L12 Fe3Ga (space group Pm-3m), -2% biaxial strain in the (001) plane | HSE03 (remark: without LO-TO splitting) | highest zone-center phonon: 279 cm⁻¹
WO2Cl2 (space group Pmc21), -1% biaxial strain in the (100) plane | HSE | computed smallest direct gap: 3.051 eV; vs experimental value: unstrained WO2Cl2 (Cc): band gap = 2.8 eV (UV-vis diffuse reflectance)
tetragonal Mg$_2$SeTe (space group I$\bar{4}$2d), (001) plane strained biaxially by +1.2% | r²SCAN | computed band gap: 2.94 eV
rock-salt GaN (space group Fm$\bar{3}$m), -3% equibiaxial strain in (111), other strain components zero | HSE | computed band gap: 2.30 eV; vs experimental value: unstrained GaN (wurtzite, P63mc): band gap = 3.3 eV
Al4NAs3 (space group Amm2) | HSE03 | computed band gap: 0.00 eV
monoclinic Cu$_2$CdSiTe$_3$Se (space group Cm) | AK13 | electron effective mass: 0.29 electron masses
tetragonal AlSb (space group P4$_2$/mnm), -1.5% strain applied along the [110] axis | SCAN+rVV10 | computed smallest direct gap: 0.956 eV; vs experimental value: unstrained AlSb (phase not stated): smallest direct gap = 2.3 eV (0 K, at zone centre)
Mg2SiO4 (space group Cmc21), at 20 GPa | PBE0 | computed band gap: 8.57 eV; vs experimental value: Mg2SiO4 (forsterite, Pnma) at ambient pressure: band gap = 8.8 eV (298 K, approximate value)
tetragonal CuHg$_2$InSe$_4$ (space group I$\bar{4}$2m), lattice parameters set to CuHg$_2$GaSe$_4$ values | PET-OMat-S (machine-learned potential) (remark: without LO-TO splitting) | highest zone-center phonon: 205 cm⁻¹
trigonal Hf$_3$SSe$_3$Te$_2$ (space group P3m1) | r2SCAN+rVV10 | lowest optical phonon at the zone centre (negative if imaginary): 17.30 cm⁻¹
hexagonal Mn3Ge (space group P63/mmc), +2.4% biaxial strain in the (0001) plane | r²SCAN | computed band gap: 0.00 eV; vs experimental value: unstrained Mn3Ge (phase not stated): band gap = 0 eV (a metal, no gap)
trigonal NbVMo (space group P3m1) | GGA-PBEsol | bulk modulus: 214 GPa; vs experimental value: NbVMo (alloy, Im-3m): bulk modulus = 223.1 GPa (from elastic constants measured by in-situ neutron diffraction)
Ta3Ge2Si4 (space group C222) | HSE | volume: 14.9 Å³ per atom
InAl4N5 (space group R-3m), at 4 GPa | GGA-PBEsol | volume: 9.0 Å³ per atom
tetragonal SrCa$_2$LaNi (space group P4/mmm) | optB86b-vdW | volume: 35.1 Å³ per atom
monoclinic SrTlGaP$_2$ (space group C2/m) | vdW-DF2 | volume: 28.6 Å³ per atom
tetragonal ZrTaAg (space group P4/nmm) | PET-OMAD-S (machine-learned potential) | lowest optical phonon at the zone centre (negative if imaginary): 78.73 cm⁻¹
tetragonal Ta$_3$Tl (space group P4/mmm), at a pressure of 1.5 GPa | HSE | lowest optical phonon at the zone centre (negative if imaginary): 111.6 cm⁻¹
ottemannite (Sn2S3) (space group Pnma) | HSE | lattice constant a: 9.270 Å | lattice constant b: 3.741 Å | lattice constant c: 14.61 Å | density: 4.375 g/cm³ | mean distance to the nearest neighbour: 2.552 Å | shortest distance from S to its first shell of neighbours: 2.512 Å; vs experimental value: a = 8.878, b = 3.751, c = 14.02 Å (diffraction, on the paper's own axes), density = 4.87 g/cm³ (ottemannite, synthetic)
tetragonal MgNa$_2$SiSe$_4$ (space group I$\bar{4}$2m) | HISS+SOC | computed smallest direct gap: 3.267 eV | hole mass (harmonic mean over directions): 1.047 m_e
monoclinic PbMg$_2$SeTe$_2$ (space group Cm) | MACE-MPA-0 (machine-learned potential) | shear modulus (Hill average): 4.58 GPa | Young's modulus (Hill average): 13.09 GPa | Poisson's ratio (Hill average): 0.429 | longitudinal speed of sound in a polycrystal: 2.835 km/s | transverse speed of sound in a polycrystal: 1.001 km/s | elastic Debye temperature: 102.8 K
rhombohedral YInO$_3$ (space group R3c) | MACE-MPA-0 (machine-learned potential) | transverse speed of sound in a polycrystal: 3.114 km/s | elastic Debye temperature: 429.9 K
tetragonal Co$_3$CuAl$_2$ (space group P4mm), (001) plane strained biaxially by +3% | HSE | volume: 13.0 Å³ per atom
orthorhombic WMoRuNi (space group Pmm2) | r²SCAN | volume: 13.9 Å³ per atom
tetragonal WNi$_3$In$_2$ (space group P4/mmm) | r²SCAN (remark: without LO-TO splitting) | highest zone-center phonon: 215 cm⁻¹
orthorhombic TiCuGaAl (space group Pmmm), lattice parameters set to HfCuGaAl values | r²SCAN | phonon-limited resistivity at 300 K: 16.8 μΩ cm
TiMoCAs (space group P-6m2) | PET-OMat-S (machine-learned potential) | formation energy: -0.58 eV per atom
Ta2NbWAg2 (space group Cmmm) | HSE12s | computed band gap: 0.00 eV
GaAlIn3BAs6 (space group #8) | GGA-PBEsol | volume: 23.5 Å³ per atom
tetragonal HfSiS$_4$ (space group I4$_1$/amd) | r2SCAN+D3(BJ) | formation energy: -1.25 eV per atom
tetragonal ZrAu$_3$ (space group I4/mmm) | r2SCAN+SOC | volume: 18.2 Å³ per atom
monoclinic KSeO$_2$F (space group P2$_1$/m) | HSE | formation energy: -1.56 eV per atom